Calculated properties

crystal, space group, system, method, volume [A^3/atom], experiment
CP₂V₂, C2/m, -, vdW-DF3-opt2, 11.5, -
Mg3CdS4, P-43m, -, HSEsol, 22.8, -
Mg3Zn2O5, C2/m, -, rigid-ion Morse (force field), 9.3, -
TlMgBiBr6, P312, -, LDA, 32.2, -
AgCuS, P63/mmc, -, PBEsol, 15.7, "AgCuS (Pmc21): volume = 17.63 Å³/atom (120 K, diffraction)"
B₂BaO₆Zr, R3̄, -, HSE06, 13.2, B2BaO6Zr (R3c): volume = 13.07 Å³/atom (diffraction)
BaLi₄Sr, Immm, -, r²SCAN, 36.7, -
Al₂Mg₃Se₆, R3, -, B3PW91, 26.7, -
In₂SbSe, P4/mmm, -, HSE06, 26.4, -
Cu₄Pd, I4/m, +2.25% uniaxial deformation along [001], HSE06, 12.7, unstrained Cu4Pd (P42/m): volume = 12.44 Å³/atom (diffraction)
HfMgPtRu, F4̄3m, -, rSCAN, 16.2, -
Hf₂SSe₅Sn, Cm, -, PET-OMat-S+D3(BJ) (machine-learned potential), 24.6, -
beta-InSe, P63/mmc, -1% uniaxial strain along [1-100], HSE06+D3, 30.1, -
AgMgO₆Se₂, C2/m, +2.4% uniaxial deformation along [100], PBEsol, 14.9, -
MgHgZnSe3, P3m1, -3% biaxial strain in the (11-20) plane, PBEsol, 24.9, -
NaCl-type MgSe, -, -, PBEsol+D3, 19.8, -